Calculated properties

Calculations on orthorhombic Sc3Pd (space group Immm, No. 71) with BEEF-vdW yield an atomic volume of 21.2 A^3/atom.

Calculations on tetragonal SnSiO4 (space group I-4, No. 82) with GGA-PBEsol yield an atomic volume of 17.9 A^3/atom.

With GGA-PBEsol, we obtain for rhombohedral Mg2SbN (space group R-3m, No. 166) an atomic volume of 16.6 A^3/atom.

Calculations on tetragonal ZrPS (space group P4/nmm, No. 129) with r²SCAN yield an atomic volume of 17.0 A^3/atom.

Calculations on monoclinic magnesium pyroarsenate (space group C2/m, No. 12) (at a pressure of 15 GPa) with PBEsol0 yield an atomic volume of 10.4 A^3/atom. As measured, Mg2As2O7 (C2/m) at ambient pressure has a volume of 11.77 Å³/atom (diffraction).

With r²SCAN, we obtain for cubic Mg2HfO4 (space group Fd-3m, No. 227) an atomic volume of 11.3 A^3/atom.

Calculations on monoclinic LaYTa2O8 (space group P2, No. 3) (+1.2% equibiaxial strain in (001)) with SevenNet-0+D3(BJ) (machine-learned potential) yield an atomic volume of 13.3 A^3/atom.

Calculations on Rh2PdAuNi4Ge4 (space group I4mm) (+0.8% biaxial strain in the (001) plane) with PET-OMAD-S (machine-learned potential) yield an atomic volume of 13.3 A^3/atom.

With GGA-PBEsol, we obtain for In3P2N (space group P3m1) an atomic volume of 21.9 A^3/atom.

With rev-vdW-DF2, we obtain for cubic BaCa2Mg (space group Fm-3m, No. 225) an atomic volume of 38.6 A^3/atom.

Calculations on tetragonal LaYH4 (space group P4/mmm, No. 123) (superlattice, 1/1 stacking) with BEEF-vdW yield an atomic volume of 13.5 A^3/atom.

With HSE, we obtain for tetragonal CdYSn2 (space group P4/mmm, No. 123) an atomic volume of 24.7 A^3/atom.

With optB88-vdW, we obtain for Ba2Au4ZnGaIn2 (space group C222) (remark: doubtful: it relaxed to a cell whose proportions differ from the given one's by over 8%) an atomic volume of 25.5 A^3/atom.

Calculations on BaZnO2 (space group Cmcm) with r²SCAN yield an atomic volume of 15.5 A^3/atom. Measurements on BaZnO2 (P3121) find a volume of 17.00 Å³/atom (diffraction).

With SevenNet-0 (machine-learned potential), we obtain for monoclinic MnPd2 (space group C2/m, No. 12) (remark: not the ground state) an atomic volume of 15.3 A^3/atom.

Calculations on monoclinic SrCa5P3At3 (space group Cm, No. 8) (at a pressure of 6 GPa) with PET-MAD-S 1.6 (machine-learned potential) yield an atomic volume of 27.8 A^3/atom.

With GGA-PBEsol, we obtain for orthorhombic MgLaCuZn (space group Imm2, No. 44) an atomic volume of 20.4 A^3/atom.

With rMS-RPBEl, we obtain for TiGeO4 (space group Cmmm) (-1.5% uniaxial strain along [001]) an atomic volume of 10.2 A^3/atom.

With MACE-MPA-0 (machine-learned potential), we obtain for monoclinic Cs2MoO2S2 (space group C2/c, No. 15) (-1.2% equibiaxial strain in (001)) an atomic volume of 30.2 A^3/atom.

With PET-OMat-S (machine-learned potential), we obtain for cubic CdRh2 (space group Fd-3m, No. 227) an atomic volume of 16.6 A^3/atom.

Calculations on orthorhombic Sc2ZrPt3 (space group Immm, No. 71) with r²SCAN yield an atomic volume of 18.8 A^3/atom.

With r²SCAN+SOC, we obtain for C15 TaV2 (space group Fd-3m) (-1% uniaxial strain along [110]) an atomic volume of 14.9 A^3/atom. Experimentally, unstrained TaV2 (Fd-3m) has a volume of 15.29 Å³/atom (diffraction).

Calculations on Mg2Ga2O5 (space group R3m) with GGA-PBEsol yield an atomic volume of 11.0 A^3/atom.

With HSE, we obtain for trigonal IrAg2CuAl4 (space group P3m1, No. 156) (under uniaxial strain of +1.6% in the [11-20] direction) an atomic volume of 15.9 A^3/atom.